DFT results

Task: estimate the r²SCAN result for Sc2ZrGa (space group Pmm2).
Answer: volume 21 Å^3/atom

Task: estimate the HSE06 result for Ag2ZnSn (space group Cmmm) (remark: doubtful: it relaxed to a cell whose proportions differ from the given one's by over 8%; without LO-TO splitting).
Answer: highest Γ-point phonon frequency 160 cm^-1

Task: estimate the r²SCAN result for RbLi2BiBr3Cl3 (space group P1) (remark: without LO-TO splitting).
Answer: highest Γ-point phonon frequency 278 cm^-1

Task: estimate the r²SCAN result for scheelite-type YVO4 ((100) biaxial strain, ε = -2%).
Answer: volume 12 Å^3/atom
In experiments on unstrained YVO4 (I41/amd), the volume is 13.28 Å³/atom (diffraction).